Calculated properties

Q: What does r2SCAN give for tetragonal spinel CuRh2O4?
A: The shear modulus G is 48 GPa and the tensile modulus is 132 GPa.

Task: estimate the r2SCAN result for FePd4 (I4/m).
Answer: formation energy from the elements -0.12 eV per atom

Q: What does r2SCAN give for ZrTaN3 (Ibca)?
A: The D_calc is 8.49 g/cc, the E_hull (compound itself excluded from the hull) is -20 meV atom⁻¹ and the cohesion energy is 7.14 eV per atom.

Task: estimate the r2SCAN+rVV10 result for BiSc3Te2 (C2/m).
Answer: elongation of the equilibrium morphology 1, ECS flatness 1, fraction of the Wulff shape covered by the predominant {hkl} family 67 %, mean surface energy of the equilibrium morphology 0.59 J m-2, formation energy ΔE_f for a 5 nm crystallite -1.016 eV per atom and ECS sphericity 0.81

Task: estimate the r2SCAN result for Ti2Ta2In (I4/mmm, tetragonal).
Answer: D_calc 10.45 g/cc, E_hull (compound itself excluded from the hull) -5 meV atom⁻¹, cohesion energy 5.66 eV per atom and total density of states (TDOS) at E_F 0.91 per eV per atom

Task: estimate the a learned potential, on slabs that it relaxed and DFT didn't result for perovskite YVO3 (Pnma, orthorhombic).
Answer: mean surface energy γ of the equilibrium morphology (slabs relaxed by ML force field, not by DFT) 1.77 J m-2, percentage area of the dominant form in the equilibrium habit, from slabs optimised with a machine-learned interatomic potential and not DFT 56 %, equilibrium crystal shape (ECS) flatness (slabs relaxed by ML potential, not DFT) 1.01, Wulff shape elongation (MLIP-relaxed slabs, no DFT relaxation) 1.035 and ECS sphericity from MLFF-relaxed slabs without DFT relaxation 0.94

Q: What does r2SCAN+rVV10 give for Ac3AlSe6 (Cmc21)?
A: The shear modulus G is 19 GPa and the tensile modulus is 50 GPa.

Task: estimate the r2SCAN result for Y4OSe3 (I4/mmm, tetragonal).
Answer: shear modulus G 40 GPa and tensile modulus 105 GPa

Task: estimate the r2SCAN+U result for Li4Ni3V2Sb3O16 (Cm, monoclinic).
Answer: B_0 122 GPa

Q: What does LDA give for Ca4Ni3(CN)2C (C2/m)?
A: The D_calc is 3.99 g/cc, the E_hull (compound itself excluded from the hull) is 69 meV atom⁻¹ and the total density of states (TDOS) at E_F is 0.50 per eV per atom.

Q: What does HSE06 give for In36OsTe18Se17 (P3m1, trigonal)?
A: The theoretical bandgap is 0.00 eV.

Q: What does LDA give for Ti3NbAl2C2 (P3m1, trigonal)?
A: The atomic volume is 13.5 Å^3/atom.

Q: What does r2SCAN+rVV10 give for K2RuONBr5 (Pnma)?
A: The shear modulus G is 8 GPa and the tensile modulus is 20 GPa.

Q: What does r2SCAN+rVV10 give for Ge2P2S6 (R-3)?
A: The D_calc is 2.99 g/cc, the E_hull (compound itself excluded from the hull) is 61 meV atom⁻¹ and the cohesion energy is 3.62 eV per atom.

Task: estimate the r2SCAN result for TlSrAsO4 (P212121, orthorhombic).
Answer: atomic volume 15.8 Å^3/atom

Q: What does RPBE give for CaAg10Al2 (C2/m, monoclinic) (slab: large)?
A: The DFT-RPBE adsorption energy E_ads of O is -0.311 eV, the adsorption energy of OOH calculated with the RPBE functional is 2.42 eV and the O adsorption energy minus OOH adsorption energy (RPBE) is -2.73 eV.

Q: What does r2SCAN+rVV10 give for a (001)-oriented surface of BaHfN2 (P4/nmm, tetragonal)?
A: The valence band maximum below the vacuum level is 2.16 eV.

Q: What does RPBE give for the (110) surface of Fe2MoAl (Fm-3m) (remark: on (110), next to Fe and Mo)?
A: The E_ads(dissociated H2O, adjacent fragments, RPBE) is -0.83 eV.

Task: estimate the r2SCAN result for CuAg (P4/nmm).
Answer: magnetization M 0.00 μB per atom

Q: What does r2SCAN give for a (001)-oriented surface of tetragonal bismuth(III) oxybromide (P4/nmm, tetragonal)?
A: The valence band maximum below the vacuum level is 7.50 eV.
Measurements on BiOBr (P4/nmm) find an ionisation energy of 5.94 eV (as-prepared powder, UPS).

Task: estimate the r2SCAN+rVV10 result for LaO(O2) (Cmcm, orthorhombic).
Answer: shear modulus G 44 GPa and tensile modulus 116 GPa

Task: estimate the r2SCAN+rVV10 result for La3GaSeBr2 (P4/mmm).
Answer: formation energy from the elements -1.68 eV per atom

Task: estimate the r2SCAN result for Sc2MgIr3 (Cmmm, orthorhombic).
Answer: magnetization M 0.00 μB per atom

Task: estimate the RPBE result for a (10-10)-oriented surface of LuNi4B (P6/mmm, hexagonal) (spin-restricted).
Answer: γ_surf 1.81 J m-2

Task: estimate the the study of adsorption in HSE06 (starting from r2SCAN+rVV10's structures) result for a (100)-oriented surface of Li3GdBr6 (C2, monoclinic).
Answer: energy of adsorption of CO from the Heyd–Scuseria–Ernzerhof (HSE06) functional -0.164 eV

Task: estimate the r2SCAN+rVV10 result for NiSbSe (P213).
Answer: atomic volume 18.7 Å^3/atom
In the lab, NiSbSe (P213) shows a volume of 18.79 Å³/atom (diffraction).

Q: What does DD-RSH-CAM with spin-orbit coupling give for ilmenite-type ZnTiO3 (R-3)?
A: The theoretical lowest direct band-to-band transition energy minus band gap in DD-RSH-CAM is 0.02 eV.

Q: What does the study of doping limits (r2SCAN+rVV10, against HSE06's band edges) give for Sn2GeO6 (P42/mnm, tetragonal)?
A: The p-type pinning level E_pin − E_VBM is 0.65 eV and the n-type doping limit (E_CBM − E_F) is -1.98 eV.

Task: estimate the r2SCAN+rVV10 result for a (100)-oriented surface of Ba2O(SeO4) (P21/c, monoclinic).
Answer: semilocal ionization energy 4.20 eV and EA (semi-local DFT) 1.95 eV

Q: What does r2SCAN give for FeNb3S6 (P6322, hexagonal)?
A: The theoretical bandgap is 0.00 eV.

Q: What does GW (G0W0 from r2SCAN) give for Ag3NSeO3 (R3c, rhombohedral) (start: r²SCAN)?
A: The theoretical bandgap is 2.10 eV.

Task: estimate the r2SCAN result for ScMnSi2 (Pbam, orthorhombic).
Answer: atomic volume 14.8 Å^3/atom